Benchmark for defect chalcopyrite CdIn2Te4

Band gap. Calculations give 0.78 eV with GGA-PBEsol, 1.96 eV with evGW0, on the r2SCAN+rVV10 structure, 1.07 eV with r2SCAN+rVV10, corrected for spin-orbit coupling, 1.65 eV with G₀W₀@PBE, on the r2SCAN+rVV10 structure, 0.74 eV with LDA, 0.82 eV with GGA-PBE, 1.53 eV with mBJ, 2.15 eV with PBE0, 1.59 eV with an optimally tuned hybrid with spin-orbit coupling, on the r2SCAN+rVV10 structure, 1.34 eV with LAK, 2.16 eV with PBE0@PBE, 1.66 eV with HSE06, 1.36 eV with HSE06 with spin-orbit coupling and 1.84 eV with r2SCANh. Experiment gives 1.15 eV (indirect) and 1.26 eV.

Direct gap. Calculations give 1.84 eV with DD-r2SCANH, 0.80 eV with PBE+D4, 1.92 eV with B3LYP, on the r2SCAN+rVV10 structure, 1.99 eV with G₀W₀@HSE06, on the r2SCAN+rVV10 structure, 1.53 eV with mBJ, 1.67 eV with HSE06, 1.34 eV with LAK, 1.35 eV with r²SCAN, 0.80 eV with PBE+D3(BJ), 2.15 eV with PBE0, 0.75 eV with LDA, 0.85 eV with GGA-PBE, 0.54 eV with rVV10 and 2.16 eV with PBE0@PBE. Measurements give 1.25 eV (smallest direct gap).

Electron mass. Calculations give 0.077 m_e with LDA, 0.095 m_e with GGA-PBE, 0.135 m_e with r²SCAN, 0.084 m_e with GGA-PBEsol, 0.125 m_e with rSCAN, 0.14 m_e with r2SCAN+rVV10 and 0.14 m_e with HSE06 with spin-orbit coupling where it matters, over all directions. Measurements give 0.15 m_e (approximate, thermoelectric power).

Volume. Calculations give 36.3 Å³/atom with PBE0, 32.92 Å³/atom with LDA, 32.38 Å³/atom with PBEsol+D3(BJ), 34.42 Å³/atom with PET-OMAD-S (machine-learned potential), 35.39 Å³/atom with r2SCAN+D3, 34.48 Å³/atom with GGA-PBEsol, 35.92 Å³/atom with r2SCAN0, 35.25 Å³/atom with vdW-DF3-opt2, 33.51 Å³/atom with HSE06+D3, 39.12 Å³/atom with CHGNet 0.3.0 (machine-learned potential), 36.42 Å³/atom with HSE06, 36.36 Å³/atom with r²SCAN, 37.24 Å³/atom with GGA-PBE and 35.2 Å³/atom with PBE+D3(BJ). Experiment gives 34.10 Å³/atom (diffraction).

Lattice constant c. Calculations give 12.27 Å with HSE06+D3, 12.54 Å with SCAN, 12.53 Å with optB86b-vdW, 12.84 Å with B3LYP, 12.55 Å with rev-vdW-DF2, 12.85 Å with LAK, 12.58 Å with r²SCAN, 12.7 Å with GGA-PBE, 12.42 Å with GGA-PBEsol, 12.52 Å with vdW-DF3-opt2, 12.54 Å with HSE06, 12.52 Å with r2SCANh, 12.28 Å with LDA and 12.54 Å with PBE0. Experiment gives 12.4 Å (thiogallate).

Lattice thermal conductivity at 300 K. Calculations give 2.66 W/(m K) with Boltzmann equation in r2SCAN+rVV10, 2.911 W/(m K) with PET-MAD-S 1.6 (machine-learned potential), 2.778 W/(m K) with r²SCAN, 1.974 W/(m K) with GGA-PBEsol, 2.266 W/(m K) with PET-OMat-S (machine-learned potential) and 2.7 W/(m K) with r2SCAN+rVV10. Measurements give 1.2 W/(m K) (thermal conductivity, 300 K).